V6Cr5Al [Immm] was studied in SevenNet-l3i5 (machine-learned potential), where its bulk modulus K equals 221 GPa.
The (11-20) facet of MgZn3Se3Te [R3m] (8.2 Å thick film) was studied in DFT (r2SCAN), where its calculated band gap Eg equals 2.48 eV.
BaCa3Ag4Se2Te2F4 [I4mm] was studied in DFT (r2SCAN), where its ΔE_mix vs. P4mm Ba2Ag2SeTeF2 and P4mm Ca2Ag2SeTeF2 equals 11.76 meV per atom.
A Mn dopant on a Si site (Mn_Si) in 3C-carborundum [F-43m] (1-in-16 replacement) was studied in hybrid DFT (HSE06) (remark: doubtful: it includes the strain energy of another functional's geometry), where its substitution energy E_sub equals 3.98 eV.
The (100) surface of ZrS2 [P21/m] (14.4 Å film) was studied in HISS, where its ionisation energy equals 6.99 eV. In experiments on ZrS2 (P-3m1), the ionisation energy is 6.9 eV (single crystal, (001) face, photoemission threshold).
Within DFT (r2SCAN), a S dopant on an O site (S_O) (site 2 of 2) in LaYCu2O4 [P-3m1] (1-in-16 replacement) is found to have a calculated largest energy gap near the Fermi level of 2.706 eV and a calculated E_LUMO − E_HOMO of 2.706 eV.
The (110) facet of Mg2ScZn [P4mm] (13.3 Å thick film) was studied in hybrid DFT (HSE06) (remark: doubtful: it includes the strain energy of another functional's geometry), where its E_surf equals 0.94 J/m².
Within hybrid DFT (HSE06), TaNbSnO6 [C2] is found to have a volumetric mass density of 6.947 g/cm^3, a mean nearest-neighbour (NN) spacing of 1.916 angstrom, an a-axis lattice constant of 17.22 angstrom, a lattice constant b of 4.868 angstrom, a c-axis length of 5.575 angstrom and an angle β between the conventional lattice vectors a and c of 91.67 deg.
Ba6SbAsCl2Br4 [I4/mmm] was studied in AM05, where its calculated band gap Eg equals 0.88 eV.
YGa3 [R-3m] was studied in DFT (r2SCAN), where its calculated band gap Eg equals 0.00 eV.
The (11-20) facet of CaCdPH [P6_3mc] (4.2 Å thick film) was studied in hybrid DFT (HSE06), where its calculated minimum direct band gap equals 2.928 eV.
Within HSEsol, the (100) surface of BaMg2PtAu [I4mm] (8.7 Å film) (remark: doubtful: it includes the strain energy of another functional's geometry) is found to have an E_surf of 0.87 J/m².
A (10-11) film of Mg2LaAs2 (about 10 Å thick (on the ordered crystal's own axes), with P for the outermost As) was studied in hybrid DFT (HSE06), where its near-Fermi-level density of states (DOS, window half-width ≈ 0.2 eV) equals 0.406 states/eV per atom.
A 2D form of HfZrSn2Se8 was studied in DFT (r2SCAN), where its calculated band gap Eg equals 0.00 eV.
A Sb dopant on a P site (Sb_P) (6-fold site) in MgV6P4 [P-6m2] (1-in-12 replacement) was studied in DFT (r2SCAN), where its a-axis lattice constant equals 7.313 angstrom, its c-axis length equals 3.296 angstrom, its doped-site bond distance d_avg, averaged over the 6 nearest neighbours equals 2.623 angstrom and its atomic volume change ΔΩ/Ω0 equals 2.651 %.
Sn3GeSe4S4 [P1] was studied in TM (remark: doubtful: it includes the strain energy of another functional's geometry), where its ΔE_mix vs. Pc GeSeS and Pc SnSeS equals 0.445 meV per atom.